DFT results

Task: estimate the HSE06@PBE result for an ultrathin sheet of WSeTe (2L, θ = 180°, Se atop Te) (remark: doubtful).
Answer: EA 2.87 eV

Task: estimate the PET-OMat-S (machine-learned potential) result for Sc₂InN₃ in Immm.
Answer: enthalpy of formation -1.19 eV atom⁻¹

Task: estimate the DFT-LDA result for MgCdZn2O4 in P4/mmm (1 + 1 superlattice).
Answer: calculated energy band gap 0.18 eV

Q: What does PET-MAD-S 1.6 (machine-learned potential) give for CdHgSSe in R3m?
A: The enthalpy of formation is -0.52 eV atom⁻¹.

Task: estimate the DFT (PBEsol) result for Al3Ga3P2As2Sb2 in Pc (2 + 2 superlattice).
Answer: enthalpy of formation -0.26 eV atom⁻¹

Task: estimate the DFT (PBEsol) result for NaAgCl2 in P4/mmm (3 + 3 superlattice).
Answer: atomic volume 20.9 Å^3/atom

Q: What does DFT (PBEsol) give for Y2TaNbO8 in P-4m2 (1 + 1 superlattice)?
A: The me* is 0.46 mₑ.

Task: estimate the DFT (PBEsol) result for LaYAl₂O₆ in R32 (superlattice, 1/1 stacking) (remark: doubtful).
Answer: hole effective mass (harmonic mean over directions) 0.982 mₑ

Task: estimate the r2SCAN+rVV10 result for a sheet of ZrNBr.
Answer: EA 4.68 eV

Task: estimate the DFT (PBE) result for MoNiCuAl in Pmmm.
Answer: enthalpy of formation -0.05 eV atom⁻¹

Task: estimate the DFT (PBE) result for PtAs2 in C2/c.
Answer: K0 88 GPa
In experiments on PtAs2 (cubic pyrite, Pa-3), the bulk modulus is 224 GPa (powder, synchrotron X-ray diffraction in diamond anvil cell).

Q: What does MACE-MPA-0+D3(BJ) (machine-learned potential) give for an ultrathin sheet of BiSbSTe₂ (parallel bilayer, Te-on-Sb stacking)?
A: The interlayer binding energy of the bilayer is 0.388 J/m^2.

Task: estimate the HSE06@PBE result for an ultrathin sheet of molybdenum diselenide (two monolayers stacked with a 180° twist, selenium over hollow sites).
Answer: calculated energy band gap 1.78 eV

Task: estimate the rev-vdW-DF2 result for a sheet of BP (two layers, parallel, B over a hollow).
Answer: interlayer binding energy of the bilayer 0.296 J/m^2

Q: What does optB88-vdW give for an ultrathin sheet of tungsten disulfide (bilayer, parallel stacking, S over S)?
A: The interlayer binding energy of the bilayer is 0.307 J/m^2.

Task: estimate the DFT (PBEsol) result for LiAsSe2 in Cm.
Answer: average bond length from Li to its 6 closest atoms 2.743 angstrom